## GaIn3S2Se2 (No. 156)
PBE+D3(BJ) results
V/N: 26.5 Å³/atom

## rubidium niobium oxide (RbNbO3) (No. 99)
SCAN results
remark: doubtful: it includes the strain energy of another functional's geometry
E_f: -2.78 eV atom⁻¹

## Hf-Mg-Zn compound HfMgZn4 (No. 51), 2 + 2 superlattice
PBE results
average DOS within approximately ±0.4 eV of the Fermi level: 0.494 states/eV per atom

## hafnium titanium oxide (HfTiO4) (No. 51), 2 + 2 superlattice
PBEsol results
theoretical VBM–CBM gap: 2.03 eV
expt.: HfTiO4 (orthorhombic, Pbcn): optical gap = 3.42 eV (film, as deposited, indirect allowed transition, XPS Hf:Ti 0.48:0.52, optical absorption)

## STeW, 2D slab
r2SCAN+D3(BJ) results
theoretical direct gap Eg,dir: 1.682 eV

## β-AgLi (No. 221)
SevenNet-0 (machine-learned potential) results
GH: 5.33 GPa
isotropic Young's modulus in the Voigt–Reuss–Hill (VRH) scheme: 15.32 GPa
elastic stiffness constant C11: 41.94 GPa
elastic stiffness constant C12: 39.52 GPa
elastic stiffness constant C44: 12.56 GPa
ν_VRH: 0.437

## CoO2, sheet, two layers, parallel, O over O
r2SCAN+D3(BJ) results
magnetization M: 0.33 μ_B/atom

## Cs2CdPbF6 (R-3m), 2 + 2 superlattice
PBEsol results
E_f: -2.48 eV atom⁻¹

## As2Ga3In3P2Sb2 (No. 31), 2 + 2 superlattice
r2SCAN results
remark: doubtful: the gap is so narrow that the bands may be inverted
me*: 0.03 m_0

## Al-Fe compound AlFe2 (No. 227)
SCAN results
magnetization M: 1.41 μ_B/atom

## Fe-Co-Ni compound FeCoNi (No. 156)
PBE results
average DOS within approximately ±0.4 eV of the Fermi level: 1.205 states/eV per atom
spin polarization P close to the Fermi level: -59.62 %
maximum atom-resolved spin moment: 2.495 μB

## fcc Pt
AM05 results
average DOS within approximately ±0.4 eV of the Fermi level: 1.557 states/eV per atom
orientationally averaged unscreened plasma frequency: 8.516 eV
orientation-averaged ρλ product: 3.553 10⁻¹⁶ Ω m²
expt.: plasma energy = 6.6 eV (300 K, infrared Drude fit)

## wurtzite GaN (P63mc)
RPBE results
V/N: 12.4 Å³/atom
expt.: volume = 11.52 Å³/atom (diffraction)

## INNb, 2D slab, two layers, parallel, I over I
PBE+D3(BJ) results
work function φ: 3.65 eV

## niobium selenide (NbSe2), 2D slab, two layers, parallel, Se over Se
PBE results
work function φ: 5.53 eV

## GeS2Sn (No. 36)
RPBE results
theoretical VBM–CBM gap: 0.68 eV

## Al2SeTe, 2D slab, two layers, parallel, Se over Al
HSE06@PBE results
theoretical direct gap Eg,dir: 2.501 eV

## In2SSe, 2D slab, two layers, turned 180°, Se over a hollow
PBE+D3(BJ) results
remark: doubtful
CBM depth below vacuum: 4.87 eV

## potassium niobium oxide (KNbO3) (No. 99)
PBEsol results
remark: doubtful
me*: 0.39 m_0

## FePdNi2 (P4/mmm)
LDA results
magnetization M: 1.14 μ_B/atom

## indium telluride (InTe), 2D slab, two layers, parallel, Te over In
LDA results
theoretical direct gap Eg,dir: 1.045 eV

## PbSnSSe (Pmm2)
PBE results
highest Γ-point phonon frequency of the simulation cell: 150.2 1/cm

## Mn-Ni-Zn compound MnNi3Zn4 (No. 123)
PBEsol results
crystallographic density Dx: 8.637 g/cm3
mean nearest-neighbor separation: 2.494 Å
lattice parameter a: 2.688 Å
unit-cell parameter c: 13.11 Å
average distance d_avg from Zn to the 8 nearest atoms: 2.510 Å

## SnGe3TeSe2S (Pm), 1 + 1 superlattice
rev-vdW-DF2 results
me*: 0.24 m_0

## Ir2Ni2GeSi3 (Pm)
PBEsol results
average distance d_avg from Ir to the 10 nearest atoms: 2.602 Å

## Cs2CdPbBr3Cl3 (R-3m), 2 + 2 superlattice
PET-OMAD-S (machine-learned potential) results
E_f: -1.46 eV atom⁻¹

## Ge2SSe (No. 26)
LDA results
me*: 0.24 m_0

## AsGa3P2 (No. 8)
PBEsol results
me*: 0.16 m_0

## C4HfNbTa2V2 (No. 7), 2 + 2 superlattice
r2SCAN results
E_f: -0.67 eV atom⁻¹

## Ge2HfSi2Ti (No. 3), 2 + 2 superlattice
PBE results
theoretical VBM–CBM gap: 0.00 eV

## PtSSe, 2D slab, two layers, parallel, Se over S
PBE+D3(BJ) results
bilayer binding energy: 0.285 J m-2

## VTe2, sheet, two layers, parallel, Te over a hollow
WC results
maximum atom-resolved spin moment: 0.942 μB